Calculated properties

When InSb (space group Cmcm) (at 1 GPa) is calculated with DFT (PBEsol), the volume per atom is 26 Å³ per atom. In the lab, InSb (F-43m) at ambient pressure shows a volume of 33.85 Å³/atom (diffraction).
We ran HISS on TiRhCoPb (space group F-43m) (remark: not the ground state) and found that its B_0 is 170 GPa.
When LaPtAlGe (space group Cmcm) (-2% [010] uniaxial strain) is calculated with MACE-MPA-0 (machine-learned potential), the strain-induced change in total energy is 2.434 meV per atom and the uniaxial stress (tension positive) is -1.848 GPa.
When BaLaMn2S5 (space group P4/mmm) (-0.75% equibiaxial strain in (001)) is calculated with DFT (PBEsol) (remark: doubtful), the strain-induced change in total energy is 1.353 meV per atom.
When V11Ni (space group Immm) is calculated with PET-OMat-S (machine-learned potential) (remark: without LO-TO splitting), the highest phonon wavenumber at q = 0 (without LO–TO splitting) is 281 1/cm.
When CaBiO3 (space group R-3) is calculated with DFT (PBEsol), the hole effective mass m_h* harmonically averaged over directions is 1.432 m_e and the median optical transition energy E_med is 3.954 eV.
We ran MS-B86bl on L12 Ni3Sn (+2.4% [001] uniaxial strain) (remark: doubtful: the average over energy may be far from the value at the Fermi level itself, and can even change the other way) and found that its electronic density of states near the Fermi level (within about 0.2 eV) is 0.663 states/eV per atom.
We ran PBEsol+SOC on PuCoC2 (space group Amm2) (+1.5% equibiaxial strain in (001)) and found that its electronic density of states near the Fermi level (within about 0.2 eV) is 1.440 states/eV per atom, its maximum site-projected spin moment is 4.315 μB and its largest single-atom μ_orb (magnitude) is 2.532 μB.
We ran r2SCAN meta-GGA on AuNiSn (space group P-62m) and found that its volume per atom is 17 Å³ per atom.
We ran HSE06 hybrid DFT on MnCo2Ga3 (space group P4/mmm) and found that its magnetization M is 1.0 μ_B/atom.
When C2H2N2O (space group Pnma) (external pressure of 3 GPa) is calculated with evGW0@r2SCAN, the calculated smallest direct gap is 7.308 eV.
When Ba2RuZnO6 (space group I4/mmm) (keeping the Sr2RuZnO6 lattice) is calculated with DFT (PBEsol), the electronic density of states near the Fermi level (within about 0.2 eV) is 0.519 states/eV per atom, the spin polarization ratio near the Fermi energy is 78.88 %, the shear modulus (VRH average) is 81.53 GPa, the modulus of elasticity (Hill average) is 214.2 GPa, the maximum site-projected spin moment is 0.973 μB and the Voigt-Reuss-Hill Poisson ratio ν_VRH is 0.314.
We ran TASK on Ca3PSb (space group Pmmn) and found that its strong-absorption onset (α = 10 μm⁻¹) is 2.597 eV, its spectral reflectance at 589 nm is 24.65 %, its index of refraction at 589 nm is 2.971, its k at 589 nm is 0.051, its index of refraction at 193 nm is 1.792 and its k at 193 nm is 1.846.
We ran DFT (PBEsol) on Cu2BiScSe4 (space group I-42m) and found that its volume per atom is 25 Å³ per atom.
When RbKH2S2O6 (space group P1) (-1.5% uniaxial strain along [001]) is calculated with DFT (PBEsol), the calculated smallest direct gap is 4.889 eV.
When Hf2Au2Al3Ga (space group Fmmm) is calculated with DFT (PBEsol), the formation energy per atom is -0.5 eV/atom.
We ran PET-OMat-S (machine-learned potential) on Ti5AgIn4 (space group P4/mmm) and found that its shear modulus (VRH average) is 50.13 GPa, its modulus of elasticity (Hill average) is 127.6 GPa, its elastic tensor component C11 is 151.9 GPa, its elastic tensor component C12 is 56.50 GPa, its elastic tensor component C13 is 72.51 GPa and its elastic tensor component C33 is 136.4 GPa.
We ran DFT (PBEsol) on BiBr2I (space group P63/mmc) and found that its volume per atom is 32 Å³ per atom.
When PtPd2NiGe4 (space group Pm) (uniaxially strained by +4.5% along [001], zero transverse strain) is calculated with r2SCAN meta-GGA, the average nearest-neighbor distance is 2.470 Å, the distance from germanium to the closest atom in its first coordination shell is 2.444 Å and the longest Ge bond length in the first coordination shell is 2.919 Å.
When Sn2SBr2 (space group R-3m) is calculated with evGW0@r2SCAN, the calculated E_gap is 1.4 eV.
When LiAuH2 (space group R-3m) is calculated with r2SCAN meta-GGA, the formation energy per atom is -0.3 eV/atom.
When Fe5Si (space group P-62m) is calculated with DFT (PBEsol), the ρ_calc is 8.330 g/cc, the average nearest-neighbor distance is 2.429 Å, the cell length a is 4.224 Å, the c is 3.966 Å and the mean Fe-site bond distance (CN = 12) is 2.436 Å.
We ran DFT-LDA on Pb7Bi2 (space group P-31m) and found that its electronic density of states near the Fermi level (within about 0.2 eV) is 0.604 states/eV per atom.
When C14H8Se2 (space group P21/c) is calculated with rVV10, the volume per atom is 11 Å³ per atom. In the lab, it shows a volume of 12.07 Å³/atom (298 K, diffraction).